## zirconium(IV) oxide (ZrO2) (P4_2/nmc), uniaxial strain ∥ [001]: +1%
DFT (PBEsol) results
remark: without LO-TO splitting
top optical phonon: 638 cm-1
measured: unstrained ZrO2 (tetragonal, P42/nmc): highest zone-centre phonon = 648 cm⁻¹ (powder, Raman spectroscopy)

## hcp zirconium, (0001) plane strained biaxially by -3.6%
DFT-LDA results
remark: without LO-TO splitting
top optical phonon: 183 cm-1

## PbNiS2 (P-3m1)
MACE-MPA-0 (machine-learned potential) results
remark: doubtful: it relaxed to a cell whose proportions differ from the given one's by over 8%; without LO-TO splitting
top optical phonon: 227 cm-1

## wurtzite zinc telluride (P6_3mc)
Stillinger-Weber (force field) results
remark: without LO-TO splitting
top optical phonon: 280 cm-1
measured: ZnTe (F-43m): highest zone-centre phonon = 176.8 cm⁻¹ (inelastic neutron scattering at room temperature)

## ordered Ba0.5Ca0.5HfO3 (P4/mmm), using the BaPbHf2O6 cell parameters
DFT (PBE) results
remark: without LO-TO splitting
top optical phonon: 766 cm-1

## GaAlN2 (P3m1), +2% biaxial strain in the (11-20) plane, other dimensions held
DFT (PBEsol) results
remark: without LO-TO splitting
top optical phonon: 662 cm-1

## B4 magnesium monosulfide
vdW-DF-cx results
remark: without LO-TO splitting
top optical phonon: 337 cm-1
measured: MgS (Fm-3m): highest zone-centre phonon = 240 cm⁻¹ (infrared spectroscopy)

## SrKCO3F (P-6m2), uniaxial strain ∥ [0001]: +1.5%
PBE+D3(BJ)-ATM results
remark: without LO-TO splitting
top optical phonon: 1406 cm-1

## Cd2BaP2 (P-3m1), (0001)-plane biaxial strain: -2.4%, cell clamped out of plane
DFT (PBE) results
remark: without LO-TO splitting
top optical phonon: 256 cm-1
measured: unstrained Cd2BaP2 (P-3m1): highest zone-centre phonon = 262 cm⁻¹ (powder, Raman)

## VGaC2 (R3m)
PET-OMat-S (machine-learned potential) results
remark: without LO-TO splitting
top optical phonon: 753 cm-1

## Ir3Cr (Pm-3m)
MACE-MPA-0 (machine-learned potential) results
remark: without LO-TO splitting
top optical phonon: 183 cm-1

## rhombohedral germanium(II) telluride, uniaxial strain ∥ [0001]: +1.2%
PET-MAD-S 1.6 (machine-learned potential) results
remark: without LO-TO splitting
top optical phonon: 150 cm-1
measured: unstrained GeTe (rhombohedral, R3m): highest zone-centre phonon = 122 cm⁻¹ (A1 mode, Raman)

## In3Cu4ScO8 (C2/m)
MACE-MPA-0 (machine-learned potential) results
remark: without LO-TO splitting
top optical phonon: 624 cm-1

## Cd3Ga8 (Immm)
PET-OMat-S (machine-learned potential) results
remark: without LO-TO splitting
top optical phonon: 227 cm-1

## Fe2NO5 (I4_1/amd)
CHGNet 0.3.0 (machine-learned potential) results
remark: without LO-TO splitting
top optical phonon: 1075 cm-1

## LaGa2 (P6/mmm), -0.75% biaxial strain in the (0001) plane
DFT (PBEsol) results
remark: without LO-TO splitting
top optical phonon: 257 cm-1